BaHfNi4Al6 in P6/mmm (+1.2% biaxial strain in the (0001) plane) was studied in PBEsol, where its unit-cell parameter a equals 5.335 Å, its c-axis lattice parameter equals 7.865 Å, its calculated density equals 6.103 g/cm^3, its ⟨dNN⟩ equals 2.571 Å, its minimum first-shell coordination distance d_min of Al equals 2.449 Å and its distance from Al to its farthest first-shell neighbor equals 2.667 Å.

Within PBEsol, Ga2PAs in F-43m is found to have a unit-cell parameter a of 11.10 Å, a calculated density of 4.772 g/cm^3 and a ⟨dNN⟩ of 2.384 Å.

Within PBEsol, orthorhombic CaCl2 in Pnnm is found to have a unit-cell parameter a of 6.189 Å, a b-axis lattice constant of 6.417 Å, a c-axis lattice parameter of 4.127 Å, a calculated density of 2.249 g/cm^3 and a ⟨dNN⟩ of 2.719 Å. Measurements on it find a = 6.261, b = 6.429, c = 4.167 Å (298 K, X-ray powder diffraction, on the paper's own axes) and a density of 2.2 g/cm³ (hydrophilite, X-ray).

monoclinic WMo5N6 in C2/m was studied in PBEsol, where its unit-cell parameter a equals 14.71 Å, its b-axis lattice constant equals 2.831 Å, its c-axis lattice parameter equals 5.665 Å, its calculated density equals 10.53 g/cm^3, its ⟨dNN⟩ equals 2.155 Å and its angle between the a and c axes of the conventional cell equals 90.01 deg.

trigonal ZrSnSe4 in P-3m1 (biaxial ε∥ = +1%, (0001) plane) was studied in r2SCAN+D3(BJ), where its unit-cell parameter a equals 3.843 Å, its c-axis lattice parameter equals 12.31 Å, its calculated density equals 5.543 g/cm^3, its ⟨dNN⟩ equals 2.710 Å, its minimum first-shell coordination distance d_min of Se equals 2.702 Å and its distance from Se to its farthest first-shell neighbor equals 2.717 Å.

Within PBE, monoclinic Ag4CuNiSn2 in Pm (biaxial ε∥ = -2.4%, (001) plane) is found to have a unit-cell parameter a of 4.947 Å, a b-axis lattice constant of 4.535 Å, a c-axis lattice parameter of 6.210 Å, a calculated density of 9.430 g/cm^3, a ⟨dNN⟩ of 2.793 Å and a minimum first-shell coordination distance d_min of Ni of 2.722 Å.

Within PBE, CdZnSSe in Pmm2 is found to have a unit-cell parameter a of 4.075 Å, a b-axis lattice constant of 4.123 Å, a c-axis lattice parameter of 5.885 Å, a calculated density of 4.850 g/cm^3, a ⟨dNN⟩ of 2.463 Å and a minimum first-shell coordination distance d_min of Se of 2.487 Å.

orthorhombic In6AlGaS8 in Amm2 (biaxial ε∥ = +1.2%, (010) plane) was studied in r2SCAN, where its unit-cell parameter a equals 11.36 Å, its b-axis lattice constant equals 11.55 Å, its c-axis lattice parameter equals 6.365 Å, its calculated density equals 4.145 g/cm^3, its ⟨dNN⟩ equals 2.477 Å and its minimum first-shell coordination distance d_min of Ga equals 2.288 Å.

Within PBEsol, orthorhombic Cu2NiSn in Amm2 (+2.4% [010] uniaxial strain) is found to have a unit-cell parameter a of 4.223 Å, a b-axis lattice constant of 5.563 Å, a c-axis lattice parameter of 9.118 Å, a calculated density of 9.441 g/cm^3, a ⟨dNN⟩ of 2.561 Å and a minimum first-shell coordination distance d_min of Cu of 2.505 Å.

hcp Cd was studied in PBE+D3(BJ), where its unit-cell parameter a equals 3.033 Å, its c-axis lattice parameter equals 5.304 Å, its calculated density equals 8.835 g/cm^3 and its ⟨dNN⟩ equals 3.033 Å. As measured, Cd (P63/mmc) has a = 2.97, c = 5.61 Å (hexagonal) and a density of 8642 kg/m³ (hcp, 299 K).

orthorhombic GaAlPSb in Pmm2 was studied in PBEsol, where its unit-cell parameter a equals 4.090 Å, its b-axis lattice constant equals 4.095 Å, its c-axis lattice parameter equals 5.811 Å, its calculated density equals 4.255 g/cm^3 and its ⟨dNN⟩ equals 2.463 Å.

trigonal BeZnO2 in P3m1 (biaxial ε∥ = -0.75%, (0001) plane) was studied in PBE, where its unit-cell parameter a equals 2.949 Å, its c-axis lattice parameter equals 5.032 Å, its calculated density equals 4.661 g/cm^3, its ⟨dNN⟩ equals 1.729 Å, its minimum first-shell coordination distance d_min of Be equals 1.594 Å and its distance from Be to its farthest first-shell neighbor equals 1.784 Å.

Within LDA, AuCuSn2 in Imm2 is found to have a unit-cell parameter a of 4.224 Å, a b-axis lattice constant of 10.38 Å, a c-axis lattice parameter of 7.242 Å, a calculated density of 10.42 g/cm^3 and a ⟨dNN⟩ of 2.610 Å.

monoclinic MnFe3B4 in Pm was studied in PBEsol, where its unit-cell parameter a equals 4.004 Å, its b-axis lattice constant equals 2.952 Å, its c-axis lattice parameter equals 5.348 Å, its calculated density equals 6.980 g/cm^3, its ⟨dNN⟩ equals 1.961 Å and its angle between the a and c axes of the conventional cell equals 90.05 deg.

C40 TaSi2 in P6422 was studied in r2SCAN, where its unit-cell parameter a equals 4.783 Å, its c-axis lattice parameter equals 6.555 Å, its calculated density equals 9.094 g/cm^3, its ⟨dNN⟩ equals 2.567 Å, its minimum first-shell coordination distance d_min of Ta equals 2.604 Å and its distance from Ta to its farthest first-shell neighbor equals 2.832 Å. In experiments on it, a = 4.773, c = 6.552 Å (CrSi2 type) and the density is 9.1 g/cm³ (ceramic, 298 K).

Within PBEsol, InGaZnO4 in R3m is found to have a unit-cell parameter a of 3.312 Å, a c-axis lattice parameter of 25.74 Å, a calculated density of 6.395 g/cm^3 and a ⟨dNN⟩ of 1.982 Å. Measurements on InGaZnO4 (amorphous) find a density of 5.9 g/cm³ (film, X-ray reflectivity).

Within PBEsol, monoclinic Ni4Si3Ge in Pm (biaxial ε∥ = -3.6%, (010) plane) is found to have a unit-cell parameter a of 4.994 Å, a b-axis lattice constant of 3.518 Å, a c-axis lattice parameter of 5.383 Å, a calculated density of 6.875 g/cm^3, a ⟨dNN⟩ of 2.268 Å and a minimum first-shell coordination distance d_min of Ge of 2.311 Å.

rhombohedral HfZrC2 in R-3m was studied in PBE, where its unit-cell parameter a equals 3.309 Å, its c-axis lattice parameter equals 32.42 Å, its calculated density equals 9.516 g/cm^3, its ⟨dNN⟩ equals 2.337 Å, its minimum first-shell coordination distance d_min of Zr equals 2.347 Å and its distance from Zr to its farthest first-shell neighbor equals 2.351 Å.

Within PBE, hexagonal Nd5Co19B6 in P6/mmm is found to have a unit-cell parameter a of 5.116 Å and a c-axis lattice parameter of 16.54 Å. Measurements on Nd5Co19B6 (P6/mmm) find a = 5.133 Å (298 K).

orthorhombic CoNi3Si8 in Pmmm (biaxial ε∥ = +1%, (001) plane) was studied in PBE, where its unit-cell parameter a equals 3.868 Å, its b-axis lattice constant equals 5.454 Å, its c-axis lattice parameter equals 7.600 Å, its calculated density equals 4.761 g/cm^3, its ⟨dNN⟩ equals 2.334 Å and its minimum first-shell coordination distance d_min of Co equals 2.317 Å.

rhombohedral NaInO2 in R-3m (pressure: 20 GPa) was studied in PBE, where its unit-cell parameter a equals 3.160 Å, its c-axis lattice parameter equals 15.34 Å, its calculated density equals 6.378 g/cm^3 and its ⟨dNN⟩ equals 2.200 Å. Measurements on NaInO2 (CsCl2I type, R-3m) at ambient pressure find a = 3.235, c = 16.35 Å.

Within PBE, tetragonal Fe2Ni3 in I4/mmm is found to have a unit-cell parameter a of 2.510 Å, a c-axis lattice parameter of 17.79 Å, a calculated density of 8.530 g/cm^3 and a ⟨dNN⟩ of 2.509 Å.

monoclinic BaZrAl4Ge4 in P2/m (biaxial ε∥ = -1%, (001) plane) was studied in PBE, where its unit-cell parameter a equals 6.951 Å, its b-axis lattice constant equals 4.224 Å, its c-axis lattice parameter equals 7.487 Å, its calculated density equals 4.736 g/cm^3, its ⟨dNN⟩ equals 2.628 Å and its minimum first-shell coordination distance d_min of Ba equals 3.127 Å.

Within PBEsol, Ca2ZnO2Cl2 in I4/mmm (at 5 GPa) is found to have a unit-cell parameter a of 3.900 Å, a c-axis lattice parameter of 13.91 Å, a calculated density of 3.902 g/cm^3, a ⟨dNN⟩ of 2.277 Å, a minimum first-shell coordination distance d_min of Zn of 1.950 Å and a distance from Zn to its farthest first-shell neighbor of 1.950 Å.